DFT results

We ran WC on Pb2GaSbO6 (P4/mmm) and found that its calculated smallest direct gap is 0.724 eV.
We ran HSE06 on ScBN2 (P-6m2) and found that its calculated band gap is 0.00 eV.
When Zr4NbN5 (R-3m) is calculated with r²SCAN, the volume is 11.8 Å³/atom.
When NbSiAs (P4/nmm) is calculated with PET-OMat-S (machine-learned potential), the shear modulus (Hill average) is 94.77 GPa, the Young's modulus (Hill average) is 235.8 GPa, the elastic constant C11 is 262.5 GPa, the elastic constant C12 is 103.5 GPa, the elastic constant C13 is 89.11 GPa and the elastic constant C33 is 292.4 GPa.
When Ga4TeSeS2 (P3m1) is calculated with r2SCAN+D4, the calculated smallest direct gap is 0.867 eV.
When ordered Hg0.5Zn0.5Se (R3m) ((0001) plane strained biaxially by -2%) is calculated with Stillinger-Weber (force field), the energy relative to the unstrained cell is 7.125 meV/atom and the mean in-plane stress, positive in tension is -2.240 GPa.
When HfRu2IrO8 (Pmmm) (+1.5% biaxial strain in the (100) plane) is calculated with PBE, the density of states within about 0.4 eV of the Fermi level is 0.598 states/eV per atom, the energy relative to the unstrained cell is 5.722 meV/atom and the mean in-plane stress, positive in tension is 5.500 GPa.
We ran WC on Fe (I4/mmm) and found that its density of states within about 0.4 eV of the Fermi level is 1.236 states/eV per atom and its largest spin moment on one atom is 1.429 μB. When Fe (γ (fcc)) is measured, the ordered moment is 0.7 μB (for Fe, precipitates in fcc copper, 1.5-4.6 K, neutron diffraction).
When ordered Sr0.75Ca0.25Se (Cmmm) ((001) plane strained biaxially by -2.4%) is calculated with PET-OMAD-S+D3(BJ) (machine-learned potential), the lowest optical phonon at the zone centre (negative if imaginary) is 59.55 cm⁻¹.
We ran LDA on Sr2HfTiO6 (P4/mmm) (at 12 GPa) and found that its electron effective mass is 0.52 m_e.
We ran GFN1-xTB (tight binding) on Ge7C (C2/m) ((001) plane strained biaxially by +0.75%) and found that its volume is 21.4 Å³/atom.
When ordered Si0.5Ge0.5 (P63/mmc) ([11-20] axis strained uniaxially by -2.4%) is calculated with GFN1-xTB (tight binding), the energy relative to the unstrained cell is 4.708 meV/atom and the uniaxial stress, positive in tension is -2.725 GPa.
We ran LDA (VWN) on Fe7Pt8Ni (Cmmm) and found that its magnetic moment is 1.43 μB/atom.
We ran PBE on Sc2CaTiO6 (R3) (remark: doubtful) and found that its electron effective mass is 4.53 m_e.
When MnCoPb (F-43m) is calculated with PBEsol, the density of states within about 0.2 eV of the Fermi level is 0.973 states/eV per atom, the mean Fermi velocity is 2.731 10⁵ m/s, the spin polarisation near the Fermi level is -49.09 % and the largest spin moment on one atom is 3.393 μB.
When BaSrZrNbO6 (F-43m) ((110) plane strained biaxially by +1.6%) is calculated with LDA, the density of states within about 0.2 eV of the Fermi level is 0.209 states/eV per atom.
When Ti6CN5 (C2/m) ((100) plane strained biaxially by +1.5%) is calculated with r²SCAN, the volume is 9.8 Å³/atom.
When α-HScO2 (Pnma) is calculated with PBE, the density is 3.206 g/cm³, the mean distance to the nearest neighbour is 1.464 Å, the lattice constant a is 10.37 Å, the lattice constant b is 3.234 Å, the lattice constant c is 4.819 Å and the mean distance from the Sc site to its 6 nearest neighbours is 2.142 Å. Experiment gives HScO2 (orthorhombic, Cmcm) a density of 3.02 g/cm³.
We ran HSE06@PBE on HfZrSiGeO8 (I-4m2) and found that its calculated band gap is 6.65 eV.
When Ag3In3SnSb (Pm) ((010) plane strained biaxially by -2.4%) is calculated with PBE, the calculated band gap is 0.00 eV.
We ran PET-OMAD-S (machine-learned potential) on Ti5Si3 (P63/mcm) and found that its volume is 15.0 Å³/atom. In the lab, it shows a volume of 15.57 Å³/atom (diffraction).
We ran PBEsol on Ti6GaPb (P-6m2) and found that its calculated band gap is 0.00 eV.
We ran BLYP on SrCaVO4 (I4mm) (remark: doubtful: it includes the strain energy of another functional's geometry) and found that its formation energy is -3.03 eV/atom.
When Mn3SnC (Pm-3m) is calculated with PET-OMat-S (machine-learned potential), the volume is 11.8 Å³/atom.